Calculated properties

Within revPBE, In3Ru in P4_2/mnm, #136 is found to have a calculated direct band gap of 0.637 eV.
Within PBE0@PBE, alpha-quartz SiO2 in P3221 is found to have a calculated direct band gap of 8.745 eV. In experiments on SiO2 (P42/mnm), the optical gap is 8.75 eV (single crystal, 290 K, optical absorption threshold).